As measured, LiKTe (P4/nmm) has a volume of 30.12 Å³/atom (diffraction). When LiKTe [P4/nmm] is calculated with r2SCAN+rVV10, the volume is 29.4 A^3/atom.

We ran r2SCAN, of the electrons alone, at long wavelengths on OsCs$_{2}$O$_{4}$ [I$\bar{4}$2d] and found that its refraction index is 1.600 and its double refraction is 0.117.

When Ba2PbHfO6 [R-3] (start: r²SCAN) is calculated with G0W0 from r2SCAN, the lowest direct QP gap from one-shot GW starting from r2SCAN is 4.21 eV and the lowest direct bandgap relative to the fundamental bandgap (one-shot GW from r2SCAN) is 0.01 eV.

We ran HSE on RaLiP [P4/nmm] and found that its calculated E$_{g}$ (direct) is 0.85 eV.

When orthorhombic KDyTi2O6 [Pmc2_1, #26] is calculated with r²SCAN, the static dielectric constant ε$_{0}$ is 68.8.

We ran r²SCAN on Ti$_{2}$Se$_{2}$S [P2$_{1}$/m] and found that its highest magnetic moment on any atom is 0.61 μB, its saturation magnetic polarisation J$_{s}$ is 0.00 T, its unsigned degree of spin polarisation at E$_{F}$ is 0.0 % and its energy of the lowest non-ferromagnetic order relative to the ferromagnetic state is -11 meV per magnetic atom.

When RhAsO [P213] is calculated with GGA-PBE, the calculated density is 7.84 g cm⁻³, the energy above the lowest-energy combination of other phases is 40 meV atom⁻¹ and the cohesive energy is 4.72 eV atom⁻¹.

When ZrY$_{3}$H$_{12}$ [P$\bar{6}$m2] is calculated with a learned potential, on a structure that the potential relaxed and DFT didn't, the volume after relaxation with a machine-learning interatomic potential instead of DFT is 8.80 A^3/atom, the energy of formation ΔE$_{f}$ from a machine-learned interatomic potential at the geometry optimized with that potential rather than DFT is -0.593 eV atom⁻¹ and the energy relative to competing phases from a machine-learning potential, on a geometry optimized with the potential but not with DFT is 34 meV atom⁻¹.